Simulation summary

Bi2S3 (R-3m), -1.5% biaxial strain in the (0001) plane; GW (G0W0 from PBE); theoretical minimum direct band gap: 1.188 eV [expt.: Bi2S3 (Pnma): smallest direct gap 1.7 eV (electrodeposited film)]
monoclinic K2BaGeO4 (C2), with the lattice vectors of K2PbGeO4; DFT (PBEsol); theoretical minimum direct band gap: 2.994 eV
monoclinic B12GeC2 (Cm), uniaxial strain ε = -1.2% along [001]; HSE06@PBE; theoretical minimum direct band gap: 3.517 eV
wurtzite InAs (P63mc), -3% biaxial strain in the (0001) plane; DFT (r2SCAN); theoretical minimum direct band gap: 0.157 eV [expt.: InAs (wurtzite, P63mc): band gap 0.48 eV (nanostructure, 10 K, polarized photocurrent spectroscopy)]
wurtzite SiGe; WC; theoretical minimum direct band gap: 0.396 eV
Mo4SSe5Te2 (P3m1), -0.8% biaxial strain in the (0001) plane; PBE0@PBE; theoretical minimum direct band gap: 2.330 eV
orthorhombic GeSi2O6 (C222), (100) biaxial strain, ε∥ = +2%, ε⊥ = 0; HSE06@PBE; theoretical minimum direct band gap: 6.099 eV
rhombohedral In3AlO6 (R3), under biaxial strain of -2.4% in the (10-10) plane; PBE0@PBE; theoretical minimum direct band gap: 4.002 eV
trigonal GeBi2Sb2Te7 (P3m1); PBE0@PBE (remark: doubtful: the step to a band edge, which was taken from another method's bands, may not hold here); theoretical minimum direct band gap: 0.888 eV
cubic Cs2PtH6 (Fm-3m); DFT (PBEsol); theoretical minimum direct band gap: 3.778 eV
orthorhombic Ga2AlAs3 (Imm2); DFT (PBE); theoretical minimum direct band gap: 0.671 eV
trigonal Zn6S2Se3Te (P3m1), shear strain of +4.5% between the [0001] and [1-100] directions; DFT (PBEsol); theoretical minimum direct band gap: 0.238 eV
rhombohedral CaZn3O4 (R3m), uniaxial strain ε = -3.6% along [11-20]; HSE06+D4; theoretical minimum direct band gap: 2.682 eV
Sc3GaO6 (R3), -3% biaxial strain in the (11-20) plane; vdW-DF; theoretical minimum direct band gap: 4.453 eV
GaCl3, 2D form, with the lattice vectors of ScCl3; PW91; theoretical minimum direct band gap: 3.699 eV
InGaPAs (Pmm2); DFT (PBE) (remark: doubtful: the gap is so narrow that the bands may be crossed or inverted); theoretical minimum direct band gap: 0.100 eV